Calculated properties

Within r²SCAN, Sn3Pb (space group I-42d) is found to have a volume of 29.0 Å³/atom.
Cu2 Pt1 (space group I4_1/amd, tetragonal) was studied in r2SCAN+SOC, where its volume equals 12.8 Å³/atom.
Li3Sb (space group Immm) was studied in PBEsol, where its volume equals 17.1 Å³/atom. As measured, Li3Sb (Fm-3m) has a volume of 17.64 Å³/atom (diffraction).
Al1 Cl6 In1 (space group C2, monoclinic) was studied in r2SCAN+D3(BJ), where its volume equals 24.5 Å³/atom.
Within optPBE-vdW, L12 TiIr3 is found to have a volume of 14.7 Å³/atom. When it is measured, the volume is 14.21 Å³/atom (diffraction).
Within r2SCAN+SOC, Al1 Pt1 Ti1 W5 (space group Pmm2, orthorhombic) is found to have a volume of 15.6 Å³/atom.
RbInPo (space group Cmcm) was studied in r²SCAN, where its volume equals 42.2 Å³/atom.
Within PET-OMAD-S (machine-learned potential), Cu4 Se1 Si2 Te5 (space group P1, triclinic) is found to have a volume of 24.6 Å³/atom.
Sn1 Ti3 (space group I4/mmm, tetragonal) was studied in r²SCAN, where its volume equals 17.9 Å³/atom.
Al2 Mn1 V1 (space group F-43m, cubic) was studied in r2SCAN+rVV10, where its volume equals 12.6 Å³/atom.
Ag1 In2 Sb1 Te2 (space group I-4m2, tetragonal) was studied in r2SCAN+SOC, where its volume equals 34.5 Å³/atom.
Al1 O4 W1 (space group P2_1/c, monoclinic) was studied in PBEsol, where its volume equals 10.1 Å³/atom. In experiments on Al1 O4 W1 (C2/m), the volume is 9.78 Å³/atom (diffraction).